| formula | symmetry | case | functional | remark | V/N [A^3/atom] | lab value |
|---|---|---|---|---|---|---|
| Ga₃NAs₂ | #156 | - | HSEsol | - | 18.4 | - |
| NbTa₃As₂P₂ | #8 | - | DFT-r2SCAN | - | 16.6 | - |
| Ni2SiO4 | Fd-3m | +3% biaxial strain in the (111) plane | DFT-r2SCAN | - | 9.6 | unstrained Ni2SiO4 (Fd-3m): volume 9.30 Å³/atom (296 K, diffraction) |
| Bi₂CdSr₂ | #36 | - | PET-OMat-S (machine-learned potential) | - | 36.4 | - |
| Ga₄PSb₃ | #156 | - | DFT-PBEsol | - | 26.3 | - |
| NbAu₃Se₃Te | #160 | - | PET-OMAD-S (machine-learned potential) | - | 28.0 | - |
| BiCuS₂ | #62 | -1.6% uniaxial strain along [001] | DFT-PBEsol | - | 21.1 | unstrained BiCuS2 (Pnma): volume 21.81 Å³/atom (diffraction) |
| PbGe4 | R3m | - | PET-OMat-S (machine-learned potential) | - | 27.7 | - |
| CdFe₃ | #65 | - | PET-OMat-S (machine-learned potential) | doubtful: the cells may differ in a second way, such as a distortion that only some of them made, so their differences needn't come from the stated change | 14.0 | - |
| Ru₆WNbSi₄ | #139 | -0.5% uniaxial strain along [001] | DFT-r2SCAN | - | 13.2 | - |
| Ir₃Ru₃W₂ | #38 | - | optB86b-vdW | - | 14.3 | - |
| γ-indium monoselenide | #160 | - | r²SCAN+D4 | - | 29.8 | - |
| Mg3GeO | Pm-3m | - | SevenNet-0 (machine-learned potential) | - | 15.1 | - |
| YBaCuFeO5 | P4mm | +1% uniaxial strain along [001] | DFT-r2SCAN | not the ground state | 13.0 | - |
| Al₃InP₃As | #25 | +1.5% biaxial strain in the (001) plane | DFT-PBEsol | - | 22.5 | - |
| cinnabar (mercury sulfide) | - | -1.5% biaxial strain in the (10-10) plane | MACE-MPA-0+D3(BJ) (machine-learned potential) | - | 23.5 | unstrained HgS (P3221): volume 23.55 Å³/atom (diffraction) |
| Sr₃N₂ (strontium nitride) | #12 | - | DFT-HSE06 | - | 21.2 | - |
| NiAs-type scandium monotelluride | - | - | DFT-HSE06 | - | 25.3 | - |
| Sn2Cd2SeTe3 | Pm | - | DFT-r2SCAN | - | 34.0 | - |
| MoHfSi₂C₄ | #156 | -1% biaxial strain in the (0001) plane | SevenNet-l3i5 (machine-learned potential) | - | 12.6 | - |
| ZnCdGeSe₄ | #82 | +2.4% uniaxial strain along [100] | PET-MAD-S 1.6+D3(BJ) (machine-learned potential) | - | 25.2 | - |
| Ir₂Zr₂Ca | #139 | - | rev-vdW-DF2 | - | 22.3 | - |
| MnCaSi₂O₆ | #148 | -1% uniaxial strain along [11-20] | SevenNet-l3i5 (machine-learned potential) | - | 13.2 | unstrained MnCaSi2O6 (C2/c): volume 11.65 Å³/atom (diffraction) |
| SiBr₄ (silicon tetrabromide) | #121 | - | PET-MAD-S 1.6+D3(BJ) (machine-learned potential) | - | 33.7 | SiBr4 (P21/c): volume 33.91 Å³/atom (147 K, diffraction) |